Task: estimate the DFT-LDA result for ZrAlB4 (zirconium aluminum boride) (Pmmm) (+2% biaxial strain in the (001) plane).
Answer: atomic volume 9.3 Å3/atom

Q: What does DFT (PBE) give for Mg6Ni16Si7 (Fm-3m)?
A: The atomic volume is 12.4 Å3/atom.

Task: estimate the PET-OMAD-S (machine-learned potential) result for MoB2 (molybdenum boride) (P63/mmc).
Answer: atomic volume 9.0 Å3/atom
Experimentally, MoB2 (P6/mmm) has a volume of 8.27 Å³/atom (diffraction).

Task: estimate the DFT (PBE) result for GaTaO4 (gallium tantalum oxide) (I41/amd).
Answer: atomic volume 11.4 Å3/atom

Q: What does PET-OMat-S (machine-learned potential) give for Ni2GeSi (P21)?
A: The atomic volume is 12.3 Å3/atom.

Q: What does PET-MAD-S 1.6 (machine-learned potential) give for hcp Cd (remark: doubtful: it relaxed to a cell whose proportions differ from the given one's by over 8%)?
A: The atomic volume is 22.3 Å3/atom.
Experimentally, it has a volume of 21.59 Å³/atom (diffraction).

Q: What does DFT (PBEsol) give for LuTlSe2 (lutetium thallium selenide) (R-3m)?
A: The atomic volume is 26.8 Å3/atom.

Q: What does PET-OMAD-S (machine-learned potential) give for InAlSb2 (indium aluminum antimonide) (P3m1)?
A: The atomic volume is 31.7 Å3/atom.

Task: estimate the WC result for zinc-blende HgO.
Answer: atomic volume 17.4 Å3/atom
In experiments on HgO (Imm2), the volume is 16.13 Å³/atom (diffraction).

Q: What does DFT (PBE) give for Hg2SeTe (R3m) (remark: doubtful)?
A: The atomic volume is 33.8 Å3/atom.

Q: What does PBE+D3 give for rock-salt SiC (Fm-3m)?
A: The atomic volume is 8.2 Å3/atom.
Experiment gives SiC (R3m) a volume of 10.35 Å³/atom (diffraction).

Task: estimate the MACE-MPA-0 (machine-learned potential) result for AsGa3P2 (Cm).
Answer: atomic volume 21.9 Å3/atom

Q: What does PET-OMat-S (machine-learned potential) give for Hf3TiNb2N6 (hafnium titanium niobium nitride) (C2/m) (+1.5% uniaxial strain along [001])?
A: The atomic volume is 11.2 Å3/atom.

Task: estimate the r2SCAN meta-GGA result for intermetallic NaGa4 (I4/mmm).
Answer: atomic volume 19.6 Å3/atom
Experimentally, it has a volume of 19.96 Å³/atom (diffraction).

Task: estimate the SevenNet-l3i5 (machine-learned potential) result for PdNi (R-3m) (started as R-3m).
Answer: atomic volume 13.6 Å3/atom

Q: What does MACE-MPA-0 (machine-learned potential) give for 4H hexagonal Ag (+1.5% uniaxial strain along [1-100])?
A: The atomic volume is 18.1 Å3/atom.
Experiment gives unstrained Ag (P63/mmc) a volume of 18.04 Å³/atom (diffraction).

Task: estimate the SevenNet-0 (machine-learned potential) result for WP (tungsten phosphide) (P-6m2).
Answer: atomic volume 14.7 Å3/atom
As measured, WP (Pnma) has a volume of 14.39 Å³/atom (diffraction).

Task: estimate the DFT (PBE) result for chalcopyrite InLiTe2 (I-42d).
Answer: atomic volume 33.9 Å3/atom

Task: estimate the GFN1-xTB (tight binding) result for Co4NiSi10 (cobalt nickel silicide) (C2/m) (-3.6% uniaxial strain along [010]).
Answer: atomic volume 13.8 Å3/atom

Q: What does DFT (PBE) give for fluorite-type NiSi2?
A: The atomic volume is 13.5 Å3/atom.
As measured, it has a volume of 13.17 Å³/atom (diffraction).

Q: What does r²SCAN+rVV10 give for CrPS4 (C2/m)?
A: The atomic volume is 20.2 Å3/atom.
As measured, CrPS4 (C2) has a volume of 20.16 Å³/atom (diffraction).

Q: What does MACE-MPA-0 (machine-learned potential) give for Sc2Ti2O7 (scandium titanium oxide) (C2/m)?
A: The atomic volume is 13.5 Å3/atom.

Task: estimate the DFT (PBE) result for inverse perovskite Ba3OPb.
Answer: atomic volume 35.0 Å3/atom
In the lab, it shows a volume of 32.54 Å³/atom (diffraction).

Q: What does DFT (PBEsol) give for intermetallic ZnCdAl (P4mm) (-3% uniaxial strain along [110])?
A: The atomic volume is 17.8 Å3/atom.